DFT results

TiCoPtAl (I-4m2)
functional: SOGGA11
calculated bandgap: 0.00 eV

CoSc2O (R-3m)
functional: HSE06 hybrid DFT
average volume per atom: 13.5 Å^3/atom

UCo2Ni2In (C222_1)
functional: SevenNet-0 (machine-learned potential)
bulk modulus B0: 144 GPa

BaBi2S6 (P-31m)
functional: HSE06 hybrid DFT
calculated minimum vertical band gap: 0.974 eV

Ge4STe3 (R3m)
functional: DFT (PBEsol)
stiffness matrix element C44: 47.22 GPa
VRH Poisson's ratio: 0.232
polycrystalline longitudinal sound velocity: 3.807 km s⁻¹
shear sound speed (polycrystalline): 2.249 km s⁻¹
Debye temperature from elastic constants: 253.9 K

Cd4Mg3S2Se5 (R3m), -1.2% biaxial strain in the (11-20) plane
functional: SevenNet-l3i5+D3(BJ) (machine-learned potential)
total energy per atom referenced to zero strain: 2.298 meV per atom
mean in-plane stress σ∥ (positive = tensile): -1.492 GPa

Fe4Mn3Ni (Pmmm)
functional: PET-OMat-S (machine-learned potential)
min. optical phonon freq. at Γ (imag. as negative): 65.49 cm-1

strontium orthovanadate (C2/m)
functional: HSE06 hybrid DFT
average nearest-neighbor distance at the 6-coordinate Sr site: 2.650 angstrom

PtCuAsO (P4/nmm)
functional: r2SCAN meta-GGA
remark: doubtful
formation energy from the elements: -0.40 eV/atom

Co8RhIr (P3m1)
functional: SevenNet-0 (machine-learned potential)
isotropic shear modulus μ (Hill approximation): 72.40 GPa
isotropic Young's modulus in the Voigt–Reuss–Hill (VRH) scheme: 196.9 GPa
stiffness matrix element C11: 358.5 GPa
stiffness matrix element C12: 228.0 GPa
stiffness matrix element C13: 143.3 GPa
stiffness matrix element C33: 368.9 GPa

Mg2CdSnO4 (Imm2)
functional: SevenNet-0 (machine-learned potential)
average volume per atom: 16.8 Å^3/atom

Li2MnSnSe4 (I-4)
functional: PBEsol+DMFT
largest long-lived d-shell local moment in the paramagnetic state: 4.792 μ_B
highest instantaneous on-site magnetic moment of the d electrons: 4.814 μ_B

Ca2Ir3As4 (P4mm), +1.5% uniaxial strain along [001], other dimensions held
functional: TM
total energy per atom referenced to zero strain: 1.796 meV per atom
stress along the uniaxial loading direction (positive for tension): 2.110 GPa

sodium orthoantimonate (P-43n)
functional: DFT (PBEsol)
average volume per atom: 15.1 Å^3/atom
measured: Na3SbO4 (P2/c): volume 12.21 Å³/atom (diffraction)

LaSeCl (Pnma)
functional: DFT (PBEsol)
formation energy from the elements: -2.25 eV/atom

scandium oxide (Pbcn)
functional: HSE06 hybrid DFT
calculated bandgap: 5.41 eV
measured: Sc2O3 (cubic, Ia-3): band gap 6.0 eV

K2YAsO4 (P2/m)
functional: MACE-MPA-0 (machine-learned potential)
average volume per atom: 15.6 Å^3/atom

CoAl6Ge2 (P-62c)
functional: LAK
average DOS within approximately ±0.4 eV of the Fermi level: 0.412 states/eV per atom

AuInGeSe4 (I-4)
functional: WC
isotropic shear modulus μ (Hill approximation): 15.68 GPa
isotropic Young's modulus in the Voigt–Reuss–Hill (VRH) scheme: 41.49 GPa
stiffness matrix element C11: 54.08 GPa
stiffness matrix element C12: 36.26 GPa
stiffness matrix element C13: 30.46 GPa

TiSnPtTe6 (Cm)
functional: DFT (PBEsol)
remark: doubtful: it relaxed to a cell whose proportions differ from the given one's by over 8%
average DOS within approximately ±0.2 eV of the Fermi level: 0.398 states/eV per atom

MnFePdNi5 (Amm2)
functional: r2SCAN+rVV10
average DOS within approximately ±0.2 eV of the Fermi level: 0.459 states/eV per atom
spin polarization near the Fermi level: -42.54 %
largest single-site spin moment (m_max): 3.726 μ_B

Ca2NiCu3Ga4 (P-4m2)
functional: r2SCAN meta-GGA
formation energy from the elements: -0.36 eV/atom

Ag3TaS3Te (R3m)
functional: MACE-MPA-0 (machine-learned potential)
stiffness matrix element C44: 10.48 GPa
VRH Poisson's ratio: 0.283
polycrystalline longitudinal sound velocity: 2.544 km s⁻¹
shear sound speed (polycrystalline): 1.400 km s⁻¹
Debye temperature from elastic constants: 148.6 K

C22H12Se4 (P-1)
functional: r2SCAN+rVV10+SOC
average volume per atom: 11.4 Å^3/atom

K2AcBiSe4 (P2/m)
functional: B3LYP
calculated minimum vertical band gap: 2.917 eV

Zr4C2PSe (P-6m2)
functional: DFT (PBEsol)
average volume per atom: 15.7 Å^3/atom

Pb3SnSe4 (R-3m)
functional: HSE06 hybrid DFT
average volume per atom: 28.8 Å^3/atom

LaFeSi2 (Cmcm)
functional: vdW-DF-C09
average DOS within approximately ±0.2 eV of the Fermi level: 0.573 states/eV per atom

Li2Ta2SeTe3 (P3m1), at 1 GPa
functional: HSE06 hybrid DFT
calculated minimum vertical band gap: 1.122 eV
mh* (harmonic average over directions): 0.659 m_0

ScPb2TaO6 (P4/mmm), at 16 GPa
functional: r2SCAN meta-GGA
calculated minimum vertical band gap: 2.246 eV

AgCu8 (P-31m), -0.5% uniaxial strain along [1-100]
functional: TM
remark: doubtful: the k-mesh, or the interpolation on it, may be too coarse
average DOS within approximately ±0.2 eV of the Fermi level: 0.269 states/eV per atom

rubidium niobate (R3m), on the lattice of KNbO3
functional: MACE-MPA-0 (machine-learned potential)
bulk modulus B0: 117 GPa